First-principles data

* Na3Li3H4At2 (C222, no. 21): r2SCAN meta-GGA calculated bandgap 3.62 eV
* Sc2Ga2AlN5 (R3m, no. 160): DFT (PBEsol) (remark: without LO-TO splitting) highest Γ-point phonon frequency 706 1/cm
* Sb3O4I (P4/mmm, no. 123): r2SCANh calculated minimum direct band gap 2.124 eV
* Zn5Se4Te (I-4m2, no. 119), +2% isotropic strain within the (100) plane: HSE06 hybrid DFT unit cell dimension c 29.46 Å, crystal density 5.133 g/cc, average nearest-neighbor distance ⟨dNN⟩ 2.509 Å, min. Te–1NN distance 2.630 Å, d_max from Te to its first coordination shell 2.646 Å, lattice strain Δd/d0 of the (100) planes -1.315 %
* Ti2VMoN2 (Imm2), -3% uniaxial strain along [001]: HSE06 hybrid DFT average volume per atom 11.5 Å^3/atom
* B1 lead(II) sulfide, +2% biaxial strain parallel to (111), zero out-of-plane strain: PET-OMAD-S (machine-learned potential) (remark: without LO-TO splitting) highest Γ-point phonon frequency 45 1/cm; vs expt.: unstrained PbS (Fm-3m): highest zone-centre phonon 65 cm⁻¹ (at 300 K)
* LiLaNI (R3m), on the lattice of LiLaNBr: MGGAC calculated bandgap 2.57 eV
* In2Al3GaAs4P2 (Cm, no. 8): DFT (PBEsol) hole eff. mass (directional harmonic avg.) 0.158 mₑ, G_VRH 36.38 GPa, Hill Young's modulus EH 92.88 GPa, maximum zone-centre vibrational frequency of the computational cell 381.8 1/cm, ΔH_mix relative to InAl2As2P (P3m1) and InGa2As2P (P3m1) -2.480 meV atom⁻¹, Poisson's ratio from the Hill-averaged bulk and shear moduli 0.277
* CsNaOsO4 (I-4, no. 82): DD-r2SCANH calculated bandgap 4.98 eV
* SnGeO4 (I41md): AM05 (remark: doubtful) average ε∞ 4.371, directionally averaged long-wavelength refractive index 2.091
* CuAgAl2Se2Te2 (P1, no. 1): DFT-LDA (remark: doubtful: it includes the strain energy of another functional's geometry) formation energy per atom -0.42 eV/atom
* AlInGa4PAs5 (Pmm2, no. 25): r2SCAN+rVV10 (remark: doubtful: it includes the strain energy of another functional's geometry) ΔH_mix relative to In2Ga4PAs5 (Pmm2) and Al2Ga4PAs5 (Pmm2) 6.098 meV atom⁻¹
* MoW3N2 (Pmm2, no. 25): DFT (PBEsol) formation energy per atom -0.31 eV/atom
* Cd3ZnSe4 (R3m), at 3 GPa: DFT (PBEsol) average volume per atom 25.3 Å^3/atom
* Sc2SiGe (Amm2, no. 38), +3.38% [010]/[001] shear strain: PET-OMAD-S (machine-learned potential) elastic strain energy 3.441 meV atom⁻¹, tangential stress 1.800 GPa
* ZrWS3Te (P3m1, no. 156): rVV10 average volume per atom 22.7 Å^3/atom
* GaCl3 (gallium trichloride) (P-1, no. 2), at a pressure of 3 GPa: SevenNet-0+D3(BJ) (machine-learned potential) (remark: without LO-TO splitting) highest Γ-point phonon frequency 435 1/cm
* HfPtS3Se (Cm, no. 8): r2SCAN+rVV10 average volume per atom 21.8 Å^3/atom
* CdGa2O4 (cadmium gallate) (P-42m, no. 111): r2SCAN+D4 average volume per atom 13.9 Å^3/atom
* RbIrSe2 (R3m, no. 160): DFT (PBEsol) formation energy per atom -0.61 eV/atom
* Pt3Ag2Cu (P-3m1), +1% uniaxial strain along [11-20]: r2SCAN+SOC electronic DOS in a window of about ±0.2 eV centered on the Fermi energy 0.411 states/eV per atom
* Mg2ScAu (F-43m, no. 216): HSE06 hybrid DFT compression modulus 71 GPa
* BaLa (P-6m2): HSE06 hybrid DFT (remark: doubtful) mean carrier speed at the Fermi energy 2.319 10⁵ m/s
* Ba2Ca2IBr7 (Cm, no. 8): rVV10 softest optical mode frequency at q = 0 (negative if unstable) 14.25 1/cm
* Ti2AgPtGa2 (P-6m2): HSE06 hybrid DFT calculated bandgap 0.00 eV
* LaCuAl2Ga (I4mm), +3% biaxial strain in the (001) plane: r2SCAN meta-GGA (remark: without LO-TO splitting) highest Γ-point phonon frequency 280 1/cm
* Cd3HgS2Te2 (P3m1, no. 156), +2% uniaxial strain parallel to [0001]: AM05 elastic strain energy 2.169 meV atom⁻¹, uniaxial tensile stress (negative in compression) 1.203 GPa
* AgZn2GaO4 (I-42m): SevenNet-0 (machine-learned potential) G_VRH 28.28 GPa, Hill Young's modulus EH 78.55 GPa, C11 149.8 GPa, C12 114.8 GPa, C13 105.4 GPa, C33 123.5 GPa
* YMn2Pb2 (I4/mmm, no. 139): HISS (remark: not the ground state) calculated bandgap 0.00 eV
* BaCO3 (barium carbonate) (Ama2, no. 40): DFT (PBEsol) (remark: without LO-TO splitting) highest Γ-point phonon frequency 1511 1/cm; vs expt.: BaCO3 (Pnma): highest zone-centre phonon 1520 cm⁻¹ (unpolarised Raman)
* Sr2Ga3Al5 (P-4m2, no. 115): DFT (PBEsol) room-temperature resistivity 22.5 μΩ cm
* hexagonal lithium peroxide, +1.6% isotropic strain within the (10-10) plane: DD-PBE0 calculated bandgap 5.74 eV; vs expt.: unstrained LiO (P63/mmc): optical gap 3.0 eV (powder, 295 K, UV/Vis diffuse reflectance)